Simulation summary

Mg3Sn2Se5 in R-3m, on the lattice of Mg3Zn2Se5 / r²SCAN / mean distance to the nearest neighbour: 2.663 Å / mean distance from the Sn site to its 6 nearest neighbours: 2.841 Å
Pb4SnS4Se in R-3m / GGA-PBEsol / formation energy: -0.53 eV per atom
Al4N2PAs in Pm / PET-OMAD-S (machine-learned potential) / lowest optical phonon at the zone centre (negative if imaginary): 78.44 cm⁻¹
CdZnSSe in Cm / GGA-PBEsol / lowest optical phonon at the zone centre (negative if imaginary): 32.91 cm⁻¹
LaNbS4 in C2/c / PET-MAD-S 1.6 (machine-learned potential) / formation energy: -1.64 eV per atom
KBiO2 in C2/c, +3% biaxial strain in (010), no Poisson relaxation / HSE / calculated band gap: 2.76 eV
TiVS4 in P2/m / HSE06+D3(BJ) / volume: 17.3 Å³ per atom
LiZn2GaMg in I-4m2 / r²SCAN / density of states within about 0.2 eV of the Fermi level: 0.444 states/eV per atom
MgAl2Se2S2 in P2 / TASK / electron effective mass: 0.43 electron masses
Ga2NAs in P3m1, (0001)-plane biaxial strain: +0.5% / r²SCAN / resistivity from phonons at 300 K (in the basal plane): 41.58 μΩ cm / resistivity from phonons at 300 K (along c): 68.41 μΩ cm / electron-phonon coupling constant λ: 0.244 / electrons' mean free path at 300 K: 14.05 nm
δ′-NbN in P63/mmc / r²SCAN / volume: 10.7 Å³ per atom; vs experimental value: volume 10.55 Å³/atom (diffraction)
LiYAg2P2 in P-3m1 / HSE / density: 5.897 g/cm³ / mean distance to the nearest neighbour: 2.629 Å / lattice constant a: 4.225 Å / lattice constant c: 6.803 Å / mean distance from the Y site to its 6 nearest neighbours: 2.909 Å